DFT results

Compound; Symmetry; measured; Theory; Result
hexagonal ordered Sn2NTe0.5Se0.5; P-6m2; -; DFT (LDA); energy of formation 0.2 eV/atom
trigonal triuranium octoxide; P-31m; "a = 6.815, c = 4.136 Å (diffraction); U3O8 (α, Amm2): density = 8.3 g/cm³ (theoretical density)"; DFT-PBEsol; "lattice constant a 6.401 Å; lattice constant c 4.131 Å; density 9.541 g/cm³; mean distance to the nearest neighbour 2.118 Å; shortest distance from O to its first shell of neighbours 2.065 Å; longest distance from O to its first shell of neighbours 2.658 Å"